Simulation summary

rhombohedral C3GaTi4 in R-3m by PBEsol → electrical resistivity due to phonon scattering at 300 K along the least resistive direction 14.69 μΩ·cm, electrical resistivity anisotropy ratio (max/min) 1.78, phonon-limited electrical resistivity at 77 K from the Ziman formula 1.67 μΩ·cm, temperature coefficient of resistivity (TCR) due to electron-phonon scattering at 300 K 0.45 % per K, τ_Drude(300 K) 25.3 fs, plasma frequency (PBEsol) 3.35 eV
LiRh2Sn in Fm-3m by r²SCAN → ρ 9.48 g/cm^3, formation energy with respect to competing phases -135 meV atom⁻¹, Fermi-level density of states 0.30 per eV per atom
orthorhombic C4CuN3 in Ima2 by HSE06 → theoretical smallest valence-to-conduction band separation at the same k-point 4.07 eV
ZrTiN2 in R-3m by PBEsol, quasi-harmonic to first order → α_L (directional mean, 300 K, PBEsol) 7.2 ppm/K, PBEsol mean coefficient of linear thermal expansion (CLTE) between 300 and 1000 K 8.6 ppm/K, average Grüneisen parameter at 300 K (PBEsol) 1.90
Li11Si6As5Te22 in C2 by r2SCAN+rVV10 → ρ 4.87 g/cm^3, formation energy with respect to competing phases 38 meV atom⁻¹, cohesive energy 3.11 eV per atom
tetragonal AgCu2S4Ta in P-42m by r²SCAN → mean refractive index change per unit pressure 31.06 10⁻³ per GPa, largest stress-optical coefficient 35.9 per TPa, highest AO figure of merit for longitudinal acoustic waves 41.53 10⁻¹⁵ s³/kg
triclinic As2Hg3S12W7 in P1 by HSE06 → magnetization M 0.00 μ_B/atom
NaAsP2Se6 in R3 by HSE06 → theoretical smallest valence-to-conduction band separation at the same k-point 2.38 eV
AuSb8 in P-3m1, wavelength: 633, thickness: 10 by PBEsol → b* component in CIE L*a*b* color space 0.00, chroma C* 0.00, total solar absorptance of a smooth, flat surface 19 %, T_vis (daylight, 10 nm thick film) 13 %, spectral width of the hyperbolic region 0.00 eV, absolute reflectance anisotropy between polarizations at 633 nm 0 points
monoclinic Cs2F2O2Ti in Cm by HSE06 → theoretical energy band gap 4.28 eV
trigonal Mo2S4Sn9 in P-3m1 by r2SCAN+rVV10 → volume per atom 23.4 Å³/atom
rhombohedral bismuth bromide in R-3 by r2SCAN+D4 → DOS effective mass of electrons m_de 1.07 mₑ, minimum interband spacing to the next-higher band over near-edge electron states 0.59 eV, electron effective mass in the lightest direction 0.58 mₑ, heaviest principal electron mass 4.60 mₑ, energy of the next band above the CBM at the same k-point, relative to the CBM 0.84 eV, valence-band DOS effective mass 5.36 mₑ
Ba3NbAs3Se in Pnma by r2SCAN+rVV10 with independent particles and HSE06's gap → independent-particle electronic dielectric constant 9.12, polarization anisotropy of the absorption onset 0.08 eV, absorption coefficient at 589 nm 13.61 per μm
SrHg4 in Imma by r²SCAN → ρ 11.00 g/cm^3, formation energy with respect to competing phases 2 meV atom⁻¹, cohesive energy 1.11 eV per atom, Fermi-level density of states 0.43 per eV per atom
cubic Mo3Ti4Zn in Im-3m by anisotropic Eliashberg theory in PBEsol → critical temperature within the anisotropic Migdal–Eliashberg formalism 12.1 K
tetragonal thorium tetraboride in P4/mbm by PBEsol, at 300 K with vibrations → V(300 K) from PBEsol including phonons 10.74 Å³/atom; vs measured: volume = 10.83 Å³/atom (diffraction)
trigonal bismuth uranate in P-3m1 by HSE06 → theoretical smallest valence-to-conduction band separation at the same k-point 3.08 eV
monoclinic potassium thiocyanate in Pm by r²SCAN → E_f -0.49 eV per atom; vs measured: KSCN (Pbcm): formation enthalpy = -203.4 kJ/mol (298 K)
cubic Cu3Te4Ti in P-43m by phonons alone in r2SCAN, at 300 K → electron mean free path λ at 300 K (r2SCAN) 2.2 nm
RbLiSnO2 in C2/m by r²SCAN → static ε_r 8.9
rhombohedral Ag12Al2Cd3Mg3 in R-3m by r²SCAN → magnetization M 0.00 μ_B/atom
orthorhombic zinc tin nitride in Pna21 by r2SCAN+rVV10 → largest principal effective mass of holes 1.97 mₑ, energy separation to the next band at the valence band maximum 0.04 eV, minimum interband spacing to the next-higher band over near-edge electron states 2.67 eV, minimum splitting between the top two valence bands near the VBM 0.00 eV, mean effective mass m* of the heavier charge carrier 1.31 mₑ
orthorhombic O4PtRh in Cmmm by r²SCAN → volume per atom 10.6 Å³/atom
Mo3O9·H2O in P1 by r2SCAN, of the electrons alone, at long wavelengths → RI 2.233, optical anisotropy Δn 0.351
tetragonal PtSbSr in I41md by r2SCAN+rVV10 → E_f -1.06 eV per atom
rhombohedral Ca3CuN4Zr2 in R3m by r2SCAN+rVV10 → formation energy with respect to competing phases 115 meV atom⁻¹, Fermi-level density of states 0.23 per eV per atom
orthorhombic BiHfRb3S2 in Imm2 by r2SCAN+rVV10 → E_f -1.17 eV per atom
perovskite cesium calcium fluoride, temperature: 300 by r²SCAN → four-phonon (4ph) share of scattering among the phonons responsible for heat transport at 300 K from the Peierls–Boltzmann equation in r2SCAN 17 %, cutoff MFP giving half of the total lattice thermal conductivity at 300 K by the BTE with the r2SCAN meta-GGA 4.6 nm
KB5C in Pnma by r2SCAN+rVV10 → ρ 2.51 g/cm^3, formation energy with respect to competing phases 25 meV atom⁻¹, cohesive energy 5.91 eV per atom
AlB2-type thorium disilicide by phonons alone in r2SCAN, at 300 K → electron mean free path λ at 300 K (r2SCAN) 9.4 nm
hexagonal thallium(I) oxide in P63/mmc by r²SCAN → clamped-ion permittivity ε_∞ computed with the r2SCAN functional 10.06
MgZn2-type CaCd2 by PBEsol with the coupling to phonons → γ 4.13 mJ/(mol K²)